Simulation summary

| crystal | symmetry | system | experiment | theory | V/N [Å³/atom] |
|---|---|---|---|---|---|
| NbW3 | No. 123 | - | - | LDA | 15.7 |
| famatinite Cu3SbS4 | I-42m | -1% uniaxial strain along [100] | unstrained Cu3SbS4 (I-42m): volume = 19.55 Å³/atom (diffraction) | SevenNet-l3i5 (machine-learned potential) | 19.8 |
| RbHS | No. 160 | under 3 GPa | - | LDA | 20.3 |
| Ti2CuAl3 | No. 156 | - | - | r2SCAN | 15.7 |